Computed values

1. w-BN in No. 186, +3% [11-20] uniaxial strain, lateral dimensions fixed: GGA-PBE mean electronic dielectric constant ε_∞ 4.629; vs experiment: unstrained BN (cubic): electronic permittivity = 4.5 (polycrystal, 298 K, hot-pressed compact of crystallites, infrared reflectivity oscillator analysis)
2. Si3Ge5 in Pm: PET-OMAD-S (machine-learned potential) formation energy per atom 0.01 eV atom⁻¹
3. Rb4Br3Cl in Pm-3m: GGA-PBE crystallographic density D_x 3.060 g/cm^3, mean distance to the closest neighbouring atom 3.472 Å, lattice parameter a 6.944 Å, ⟨d⟩ from the Rb site to its 6 NNs 3.472 Å
4. MoNb2N3 in No. 164: MACE-MPA-0 (machine-learned potential) (remark: doubtful: it relaxed to a cell whose proportions differ from the given one's by over 8%) cell volume per atom 10.9 Å³/atom
5. NdMnO3 in No. 221: r2SCAN+rVV10 (remark: not the ground state) density of states within about 0.2 eV of the Fermi energy 1.408 states/eV per atom, degree of spin polarisation around E_F 100 %, largest atomic spin magnetic moment 3.418 μ_B; vs experiment: NdMnO3 (Pnma): ordered moment = 3.22 μB (for Mn, 1.5 K, neutron powder diffraction)
6. cinnabar-type HgO in No. 152: PBE+D3(BJ) directionally averaged hole effective mass (harmonic mean) 1.677 m₀
7. ordered Ge0.75Sn0.25 in No. 115: GFN1-xTB (tight binding) stiffness matrix element C44 33.30 GPa, ν_VRH 0.323, H_V (empirical estimate) 4.194 GPa, longitudinal sound velocity v_l (polycrystalline) 4.449 km/s, transverse elastic wave velocity in the polycrystal 2.276 km/s, Debye temperature from elastic constants 256.0 K
8. GeBiSb3S7 in No. 156: r2SCAN+rVV10 cell volume per atom 23.9 Å³/atom